DFT results

rock salt PbTe / rev-vdW-DF2 / volume 36.0 A^3/atom [lab value: volume = 33.73 Å³/atom (diffraction)]
hexagonal ordered Sn0.5Ge0.5 (space group P6_3mc, no. 186) / LDA / volume 27.6 A^3/atom
monoclinic Ge2SnN4 (space group Cc, no. 9) / SevenNet-0 (machine-learned potential) / volume 12.9 A^3/atom
TaV (space group Cmmm) / MACE-MPA-0 (machine-learned potential) / volume 16.0 A^3/atom
trigonal InAl4GaAs6 (space group P3m1, no. 156) / GFN1-xTB (tight binding) / volume 22.7 A^3/atom
orthorhombic ordered W0.5Mo0.5O3 (space group Pmn2_1, no. 31) / rev-vdW-DF2 / volume 12.7 A^3/atom
rhombohedral ScInO3 (space group R32, no. 155) / PBEsol / volume 12.2 A^3/atom
orthorhombic GeSc2SeTe3 (space group Imm2, no. 44) / MACE-MPA-0 (machine-learned potential) / volume 28.6 A^3/atom
CaCu2ZrSn2 (space group R3m) / MACE-MPA-0 (machine-learned potential) / volume 21.8 A^3/atom
monoclinic ordered W0.5Mo0.5S2 (space group Cm, no. 8) / PET-OMAD-S+D3(BJ) (machine-learned potential) / volume 16.3 A^3/atom
monoclinic ZrTi5N6 (space group C2/m, no. 12) / PBE / volume 10.1 A^3/atom
rhombohedral Cs2Ga2Cl3F3 (space group R3m, no. 160) / PET-MAD-S 1.6+D3(BJ) (machine-learned potential) / volume 23.5 A^3/atom
Si3Ge5 (space group P-43m) / LDA / volume 20.9 A^3/atom
Zintl phase NaIn / LDA / volume 23.1 A^3/atom [lab value: volume = 24.63 Å³/atom (diffraction)]
monoclinic ordered HfS0.5Se0.5Te (space group Pm, no. 6) / PBE+D3(BJ) / volume 25.9 A^3/atom
orthorhombic Bi2SeSI2 (space group Pmc2_1, no. 26) / r2SCAN / volume 34.1 A^3/atom
monoclinic NbVO5 (space group Cm, no. 8) / PBE / volume 13.6 A^3/atom
cubic Si4Ge3C (space group P-43m, no. 215) / MACE-MPA-0 (machine-learned potential) / volume 18.3 A^3/atom
CuAu-type CuInSe2 / LDA / volume 23.6 A^3/atom [lab value: CuInSe2 (I-42d): volume = 24.24 Å³/atom (diffraction)]
triclinic Mg10ZnCdO12 (space group P-1, no. 2) / PBE / volume 10.0 A^3/atom
monoclinic PdCdHgAl (space group Pm, no. 6) / MACE-MPA-0 (machine-learned potential) / volume 19.7 A^3/atom
hexagonal SiPb (space group P6_3mc, no. 186) / SevenNet-0 (machine-learned potential) / volume 31.5 A^3/atom
monoclinic Sc3AlIn2N6 (space group C2/m, no. 12) / MACE-MPA-0 (machine-learned potential) / volume 11.5 A^3/atom
cubic LaZn3O4 (space group P-43m, no. 215) / PBE / volume 14.8 A^3/atom
orthorhombic ordered Pb2SnS2Te0.5Se0.5 (space group Amm2, no. 38) / PET-OMat-S (machine-learned potential) / volume 29.4 A^3/atom
orthorhombic ordered Ta0.5Nb0.5 (space group Cmmm, no. 65) / SevenNet-0 (machine-learned potential) / volume 18.3 A^3/atom
hexagonal RuPt (space group P-6m2, no. 187) / PBEsol / volume 14.2 A^3/atom
triclinic ZrSnGe2O8 (space group P-1, no. 2) / rigid-ion Morse (force field) / volume 10.1 A^3/atom
cubic ordered Si0.5Ge0.5C2N4 (space group P-43m, no. 215) / WC / volume 22.3 A^3/atom
hexagonal GaSe (space group P6_3/mmc, no. 194) / PET-MAD-S 1.6 (machine-learned potential) / volume 20.7 A^3/atom [lab value: GaSe (P-6m2): volume = 24.14 Å³/atom (diffraction)]
TiO2-II (space group Pbcn, no. 60) / SevenNet-0 (machine-learned potential) / volume 10.5 A^3/atom [lab value: TiO2 (P42/mnm): volume = 10.40 Å³/atom (diffraction)]
rhombohedral ordered LiTa0.5Nb0.5O3 (space group R3, no. 146) / PBEsol / volume 11.1 A^3/atom